CdPb2As2 (R-3m) / rVV10 / average volume per atom: 28.2 Å^3/atom
NbPtSi (P63mc) / DFT-HSE06 / average volume per atom: 15.3 Å^3/atom [observed: NbPtSi (Pnma): volume = 15.00 Å³/atom (diffraction)]
Hf2MnRu (Fm-3m), at the lattice parameters of Ta2MnRu / PBEsol+DMFT / maximum long-time d-shell magnetic moment in the paramagnetic phase: 0.490 μB / maximum instantaneous local moment of a d shell: 1.862 μB / quasiparticle mass enhancement factor m*/m_b: 1.377
TiNBr (R-3m), uniaxially strained by -3% along [11-20], zero transverse strain / r2SCAN+D3(BJ) / lowest ω_opt(Γ) (< 0 if imaginary): 83.94 1/cm
KTaF6 (R-3m) / DFT-PBEsol (remark: doubtful: two programs disagree under PBEsol) / ν_H: 0.367 / transverse elastic wave velocity in the polycrystal: 1.017 km s⁻¹ / Debye temperature Θ_D from the average sound velocity: 135.1 K
ordered HgS0.5Te0.5 (P3m1) / optB88-vdW / lowest ω_opt(Γ) (< 0 if imaginary): 10.76 1/cm
Ba2PbGeO6 (P21) / DFT-r2SCAN / bulk modulus K: 56 GPa
SnB2TiS6 (R-3), +0.5% equibiaxial strain in (0001) / HSEsol / calculated E_g: 0.81 eV